Computed values

Calculations on trigonal HgSe4 (P3121) (temperature: 300) with r²SCAN+rVV10 yield a κL along the highest-κ direction at 300 K (r2SCAN, BTE) of 0.86 W/m·K, an average LTC at 300 K excluding isotope scattering, from r2SCAN Boltzmann transport calculations of 0.68 W/m·K, a 4-phonon to total scattering rate ratio for heat-carrying modes (phonon BTE, r2SCAN, 300 K) of 10.9 %, a Λ50 at 300 K (phonon BTE, r2SCAN) of 19.2 nm, a phononic thermal conductivity κph parallel to the crystallographic a axis at 300 K from the BTE at the r2SCAN level of 0.58 W/m·K and a b-axis κl at T = 300 K obtained by solving the BTE with the r²SCAN functional of 0.58 W/m·K. With phonons at Γ and the response to a field (r²SCAN), we obtain for rhombohedral Bi4CuGeIr7Te3Se8 (R3) (temperature: 600, bands: hse06, carriers: electrons, doping: 19) a zero-frequency dielectric constant ε(0) given to AMSET of 31.4 and an effective PO phonon energy ħω_PO of 9 meV. With r²SCAN, we obtain for the tetragonal V2Mo (101) surface (I4/mmm) a specific surface energy of 2.9 J m⁻². With r²SCAN+rVV10, we obtain for tetragonal BaAgN (P42/mmc) a shear modulus G of 30 GPa and a Young's modulus E of 80 GPa. When LiAlO2 (P41212) is measured, the thermal conductivity is 13.5 W/(m K) (300 K, experimental value quoted from Ortiz et al.). With r²SCAN, we obtain for alpha-LiAlO2 (temperature: 300) a κL,c(300 K) from DFT (r2SCAN) + phonon BTE of 10.86 W/m·K. With r²SCAN, we obtain for tetragonal LiSr4 (I4/mmm) a room-temperature resistivity of 24 uOhm cm. With r²SCAN, we obtain for monoclinic Nd2GeO5 (P21/c) (remark: 4f levels left out) a calculated minimum direct band gap of 4.64 eV. With Boltzmann equation in PET-MAD, on a structure that the potential relaxed and DFT didn't, we obtain for hexagonal LiSrAs (P-6m2) (temperature: 300, grain: 50) a fractional contribution of the wave-like channel to κph at T = 300 K from the BTE using a machine-learning potential (MLP) of 1.08 %, a τ_4ph⁻¹/τ_tot⁻¹ for heat-carrying phonons at T = 300 K (machine-learned potential, Boltzmann equation) of 27.8 %, a MLIP-BTE mean free path Λ50 at 50% thermal conductivity accumulation at 300 K of 15.9 nm, a lattice contribution to the a-axis thermal conductivity at 300 K (MLFF + BTE) of 4.12 W/m·K, a κ_lat along the b axis at 300 K from the phonon Boltzmann equation with a machine-learned potential of 4.12 W/m·K and a c-axis lattice thermal conductivity at 300 K from the Boltzmann transport equation with a machine-learned potential of 4.70 W/m·K. With PBEsol, with HSE06's band energies, we obtain for tetragonal Ga2SiTe (I-42d) (carriers: holes) a relative contribution of acoustic modes to the resistivity of holes, to the nearest 5% of 10 % and a density of states effective mass m*d of holes from HSE06 bands of 0.29 m_0. Calculations on tetragonal Nb5TlPb2Te2 (P4/mmm) with r²SCAN+rVV10 yield a mean atomic volume of 24 Å^3/atom. With r²SCAN+U with independent particles and r²SCAN+U's gap, we obtain for La5W2O12 (C2/m) a high-frequency dielectric constant ε∞ in the independent-particle approximation of 5.20, an absorption coefficient at 589 nm of 1.02 per μm and a photovoltaic efficiency limit for an absorber thickness of 30 nm of 3.3 %. Calculations on monoclinic MoO(SO4) (P21/m) (temperature: 100) with HSE (remark: without scattering by spins) yield a lattice thermal conductivity (LTC) along the highest-LTC direction, HSE06-BTE, 100 K of 15.45 W/m·K, a mean phonon thermal conductivity κph at 100 K for isotopically pure material (Boltzmann transport, HSE06) of 11.34 W/m·K, a lattice thermal conductivity κa at 100 K (Boltzmann transport, HSE06 hybrid functional) of 15.42 W/m·K, a BTE-calculated LTC along the b axis at 100 K using HSE06 of 11.14 W/m·K and a phonon thermal conductivity along c at 100 K from Boltzmann transport calculations with the HSE06 hybrid functional of 6.73 W/m·K.